Calculated properties

At the PBE level, the (010) surface of ZrGa2-type TiAl2 (film 6.1 angstroms in thickness) shows a surface energy of 1.57 J/m2.
According to HSE06@PBE, the (001) surface of rock salt magnesium sulfide [Fm-3m, No. 225] (film 15.7 angstroms in thickness) has an ionization potential of 6.17 eV.
At the PBE+D3(BJ) level, Bi2Te2Se [R-3m] shows a volume of 31.7 Å³/atom.
According to LDA, a 2D slab of Co1 Fe1 Se1 Te1 [Pmm2, No. 25] (2 layers thick) (remark: doubtful) has a density of states within about 0.2 eV of the Fermi level of 0.514 states/eV per atom.
At the MACE-MPA-0 (machine-learned potential) level, the (101) surface of nickel thallium sulfide Ni2TlS2 [I4/mmm, No. 139] (film 3.6 angstroms in thickness) shows a surface energy of 0.26 J/m2.
According to PBEsol, Pt3S2Se4 [C2/m] has a volume of 19.1 Å³/atom.
Measurements on AlSb (F-43m) find a band gap of 1.6 eV (zincblende, 0 K). According to HSE06@PBE, cubic aluminum antimonide has a calculated widest gap near the Fermi level of 1.805 eV and a calculated gap between filled and empty levels of 1.805 eV.
At the PET-OMat-S+D3(BJ) (machine-learned potential) level, a sheet of Hf3ZrSe5S3 shows an energy of mixing from Hf3ZrS8 and Hf3ZrSe8 as such sheets of -0.767 meV/atom.
According to MACE-MPA-0 (machine-learned potential), LuInAl2O6 [R3] has a shear modulus (Hill average) of 88.69 GPa, a Young's modulus (Hill average) of 223.5 GPa, a highest zone-centre vibration of the computed cell of 674.1 cm⁻¹, an energy of mixing from InAlO3 and LuAlO3 in the R3c structure of 5.448 meV/atom, a Poisson's ratio (Hill average) of 0.260 and a longitudinal speed of sound in a polycrystal of 6.276 km/s.
According to RPBE, the lead silicide PbSi2 [P3m1, No. 156] has a density of states within about 0.2 eV of the Fermi level of 0.102 states/eV per atom.
In experiments on TiCo (Pm-3m), the formation enthalpy is -82.6 kJ/mol (298 K, direct synthesis calorimetry). According to LDA, the Ti-Co compound TiCo [Pm-3m, No. 221] (remark: doubtful: it includes the strain energy of another functional's geometry) has a formation energy of -0.45 eV/atom.
At the PET-OMAD-S+D3(BJ) (machine-learned potential) level, a 2D slab of 4H-tin disulfide (4 layers thick) shows a cleavage energy of 0.53 J/m2.
According to PBE, a (001) slab of Co-Pt-Ni compound CoPtNi (film thickness ca. 13 Å, {0001} surface in the underlying hexagonal setting, Pd substitution at the outermost Pt positions) has a mean distance to the nearest neighbour of 2.518 Å, a height between the outermost atoms of 10.64 Å and a distance from a replaced site to the nearest atom of the rest of the film of 2.591 Å.
In experiments on CdSnO3 (R-3), a = 5.454, c = 14.968 Å (ilmenite). In experiments on CdSnO3 (perovskite type, Pnma), the density is 7.615 g/cm³ (X-ray cell volume). According to PBEsol, rhombohedral cadmium metastannate has a lattice constant a of 5.493 Å, a lattice constant c of 14.99 Å, a density of 7.098 g/cm³, a mean distance to the nearest neighbour of 2.095 Å and a shortest distance between two atoms of 2.061 Å.
At the rVV10 level, the Fe-Co compound FeCo5 [P-6m2, No. 187] shows a density of states within about 0.4 eV of the Fermi level of 1.211 states/eV per atom, a spin polarisation near the Fermi level of -43.35 % and a largest spin moment on one atom of 2.363 μB.
At the PBE level, Nb3CN2 [P-6m2] shows a density of states within about 0.4 eV of the Fermi level of 0.380 states/eV per atom.
In experiments on AgInS2 (Pna21), the band gap is 1.98 eV (300 K, polarized electroreflectance). According to PW91, silver indium sulfide [Pna2_1, No. 33] has a calculated band gap of 0.56 eV.
According to PBE+D3(BJ), a 2D slab of ordered ZrSe1.5S0.5 [Cm, No. 8] (1L) has an ionization potential of 5.66 eV.
At the PBE level, B substituting for C in SnSiC2 [P-4m2] (1 in 16) (remark: doubtful: the moment doesn't fit the electron count, so bands are partly filled on this k-mesh) shows a net spin moment of the cell of 0.578 μB and a largest spin moment on one atom of 0.088 μB.
At the HSE06@PBE level, a 2D slab of Mo1 Se1 Te1 [P-3m1, No. 164] (3 layers thick) shows a calculated smallest direct gap of 1.806 eV.
At the RPBE level, the (10-10) surface of cadmium manganese telluride CdMn3Te4 [P-3m1, No. 164] (film 3.7 angstroms in thickness) (remark: not the ground state) shows a work function of 4.34 eV.
At the PBE level, ZnCr2S4 [I41/amd] shows a largest spin moment on one atom of 2.893 μB.
When MgTa2O6 (P42/mnm) is measured, the band gap is 4.28 eV (absorption edge in optical transmission). According to r2SCAN, trirutile-type magnesium tantalate has a calculated widest gap near the Fermi level of 3.386 eV and a calculated gap between filled and empty levels of 3.386 eV.
According to HSE06@PBE, ordered Ge0.5Si0.5O2 [P2_1/c, No. 14] has a calculated smallest direct gap of 4.573 eV.